Simulation summary

crystal	symmetry	case	functional	theoretical minimum direct band gap [eV]	measured
Ruddlesden–Popper Sr4Ti3O10	-	+1.5% shear strain between [110] and [001]	PBEsol	2.116	-
stannite Cu2ZnGeSe4	I-42m	at 1 GPa	HSEsol	0.799	Cu2ZnGeSe4 (I-4) at ambient pressure: band gap 1.38 eV (powder, diffuse reflectance)